Computed values

Task: estimate the TASK result for rhombohedral SnGeS$_{3}$ (R-3).
Answer: directionally averaged hole effective mass (harmonic mean) 0.807 mₑ

Q: What does DD-RSH-CAM give for tetragonal MgHgC$_{4}$N$_{4}$S$_{4}$ (I-4) (in the unit cell of CdHgC$_{4}$N$_{4}$S$_{4}$)?
A: The theoretical band-gap energy is 5.05 eV.

Task: estimate the DFT (LDA) result for trigonal CaZnTe$_{2}$ (P-31m) (remark: doubtful: the cell and its end members may not have kept one structure).
Answer: mixing enthalpy with respect to P63/mmc CaTe and P63/mmc ZnTe 98.72 meV/atom

Task: estimate the PET-OMAD-S (machine-learned potential) result for tetragonal BaPt$_{2}$Zn$_{2}$ (I4/mmm) ([100], [001] shear strain component = +2.25%).
Answer: energy relative to the unstrained structure 1.192 meV/atom and σ$_{shear}$ 0.831 GPa

Q: What does vdW-DF-cx give for rhombohedral Hg$_{3}$Cd$_{5}$S$_{8}$ (R3m)?
A: The volume is 25.6 Å³ per atom.

Q: What does DFT-PBEsol give for Pd3B2 (R-3c)?
A: The K$_{0}$ is 200 GPa.

Q: What does DFT-r2SCAN give for trigonal KIrS$_{2}$ (P-3m1)?
A: The directionally averaged hole effective mass (harmonic mean) is 0.955 mₑ.

Task: estimate the DFT-r2SCAN result for Heusler ScAg$_{2}$In.
Answer: volume 19.1 Å³ per atom
In the lab, it shows a volume of 18.97 Å³/atom (diffraction).

Q: What does DFT-HSE06 give for BaCu2Al (R-3m) (remark: without LO-TO splitting)?
A: The highest optical phonon frequency at Γ is 291 cm^-1.

Q: What does r²SCAN+D3(BJ)-ATM give for trigonal SrRhO$_{6}$I (P312)?
A: The softest optical mode frequency at q = 0 (negative if unstable) is 131.8 cm^-1, the ⟨ε$_{∞}$⟩ is 4.375, the long-wavelength refractive index n$_{∞}$ averaged over polarisation directions is 2.092 and the signed birefringence (n$_{ε}$ − n$_{ω}$) is -0.492.

Task: estimate the DFT-PBEsol result for tetragonal CoNiZn$_{2}$ (P4/mmm) (remark: without LO-TO splitting).
Answer: highest optical phonon frequency at Γ 274 cm^-1

Task: estimate the r²SCAN+SOC result for cubic CuZn$_{3}$Te$_{4}$ (P-43m) (-2% (110) biaxial strain).
Answer: N(E) within ~0.2 eV of E$_{F}$ 0.451 states/eV per atom

Q: What does DFT-r2SCAN give for Ga2Te5 (I4/m) (-1.2% biaxial strain in the (001) plane)?
A: The volume is 32.1 Å³ per atom.

Task: estimate the DFT-HSE06 result for cubic InTaF$_{6}$ (Fm-3m).
Answer: theoretical band-gap energy 4.78 eV

Q: What does BLYP give for Co2FeGa (P4/mmm)?
A: The theoretical band-gap energy is 0.00 eV.
In the lab, Co2FeGa (Fm-3m) shows a band gap of 0 eV (metallic, no gap).

Task: estimate the DFT (LDA) result for orthorhombic CaYSi$_{2}$ (Amm2).
Answer: N(E) within ~0.2 eV of E$_{F}$ 0.577 states/eV per atom and mean Fermi velocity ⟨v$_{F}$⟩ 3.379 10⁵ m/s